First-principles data

Within DFT-r2SCAN, SrCaAsCl (R3m) is found to have an average volume per atom of 29.1 Å3/atom.
NiCu₃Ag₂ (P3̄m1) was studied in DFT-PBEsol, where its average volume per atom equals 13.1 Å3/atom.
Within PET-MAD-S 1.6 (machine-learned potential), V₃Ru (Fm3̄m) is found to have an average volume per atom of 13.3 Å3/atom.
TiMoGe₂Si₂ (C2) was studied in DFT-PBEsol, where its average volume per atom equals 14.3 Å3/atom.
Experimentally, unstrained LuVO4 (I41/amd) has a volume of 12.80 Å³/atom (298 K, diffraction). Within SevenNet-0 (machine-learned potential), scheelite-type LuVO4 (I41/a) (+1.2% biaxial strain in the (110) plane) is found to have an average volume per atom of 11.7 Å3/atom.
Within HISS, Ti₃Pt₄ (I4/mmm) is found to have an average volume per atom of 15.7 Å3/atom.
In experiments on CdSe (P63mc), the volume is 28.05 Å³/atom (diffraction). wurtzite CdSe (P6₃mc) was studied in DFT-r2SCAN, where its average volume per atom equals 28.9 Å3/atom.
Within SevenNet-0 (machine-learned potential), Zr₂Mo₂CN (P2/m) is found to have an average volume per atom of 14.4 Å3/atom.
Within DFT-r2SCAN, MgCdSi₂Sb₃As (P1) is found to have an average volume per atom of 28.5 Å3/atom.
Measurements on unstrained CaGe2O5 (P1) find a volume of 11.28 Å³/atom (diffraction). titanite-type CaGe₂O₅ (C2/c) ((001)-plane biaxial strain: -2%) was studied in DFT-PBEsol, where its average volume per atom equals 11.1 Å3/atom.
Ir₂CuAl (P4mm) was studied in DFT-PBEsol, where its average volume per atom equals 13.1 Å3/atom.
HfZrNbN₃ (P6₃mc) was studied in DFT-r2SCAN, where its average volume per atom equals 11.4 Å3/atom.
Y₂PdGe (Amm2) was studied in SCAN, where its average volume per atom equals 22.6 Å3/atom.
In experiments on unstrained NiSi (Pnma), the volume is 12.10 Å³/atom (diffraction). B20 NiSi (-1.2% axial strain in the [001] direction) was studied in DFT-PBEsol, where its average volume per atom equals 11.1 Å3/atom.
Within AM05+SOC, RuAl2 (I4/mmm) is found to have an average volume per atom of 13.7 Å3/atom.
Within DFT-HSE06, Sr₃Ca₃Pt₃Ag₂Au (C2) ((100)-plane biaxial strain: +2.4%) is found to have an average volume per atom of 27.7 Å3/atom.
VGe2I6 (C2/m) was studied in rVV10, where its average volume per atom equals 35.2 Å3/atom.
In the lab, Pt2Si (I4/mmm) shows a volume of 15.49 Å³/atom (diffraction). Pt₂Si (P4/nmm) was studied in r2SCAN+SOC, where its average volume per atom equals 15.0 Å3/atom.
Within WC, KAuC2 (P42/mmc) (+2.4% biaxial strain in the (001) plane) is found to have an average volume per atom of 25.4 Å3/atom.
In₅P₄Sb (Imm2) ((100)-plane biaxial strain: -3.6%) was studied in GFN1-xTB (tight binding), where its average volume per atom equals 26.8 Å3/atom.
Within r2SCAN+SOC, Ti₂PtN (R3̄m) is found to have an average volume per atom of 12.6 Å3/atom.
Within DFT-r2SCAN, Zr3O4 (I4/mmm) is found to have an average volume per atom of 12.4 Å3/atom.
Cd4Zn2SeS3Te2 (C2) was studied in DFT-r2SCAN, where its average volume per atom equals 26.7 Å3/atom.
K₂AgIrCl₆ (P3̄m1) (+0.5% axial strain in the [11̄00] direction) was studied in MACE-MPA-0 (machine-learned potential), where its average volume per atom equals 29.2 Å3/atom.